Calculated properties

Formula  Space group  measured  Theory  Remark  Result
Lu2Y3In3  P63/mcm  -  r²SCAN  -  spin polarization of the current (negative for minority spin) -20 %; lowest Drude plasma frequency in any crystal direction 1.10 eV; largest principal value of the plasma frequency tensor 2.09 eV; resistivity–mean free path product 43.4 10⁻¹⁶ Ω m²; (ρλ)_min (best transport axis) 24.6 10⁻¹⁶ Ω m²; resistivity × electron MFP, worst axis 70.2 10⁻¹⁶ Ω m²
NaSc4P4  P4/nmm  -  a learned potential, at 300 K with vibrations, on a structure that the potential relaxed and DFT didn't  -  finite-temperature volume V at 300 K (MLIP, vibrations included) 21.12 Å³ per atom
Li2ZnSi  P63/mmc  Li2ZnSi (P-3m1): volume = 16.06 Å³/atom (diffraction)  r²SCAN  -  cell volume per atom 16 Å³ per atom
PdV2O6  P-1  -  r²SCAN  without LO-TO splitting  maximum zone-center phonon frequency (no LO-TO splitting) 899 1/cm
Na2ThF6  P321  -  r²SCAN  -  magnetic moment per atom 0.0 μB/atom
AuZn2  Cmcm  -  r²SCAN  -  spin polarization of the current (negative for minority spin) 0.0 %
Zn2AlTaN4  I-4  -  r²SCAN  -  magnetic moment per atom 0.0 μB/atom
LiZnP  P63mc  LiZnP (F-43m): volume = 16.08 Å³/atom (diffraction)  r²SCAN+rVV10  -  cell volume per atom 15 Å³ per atom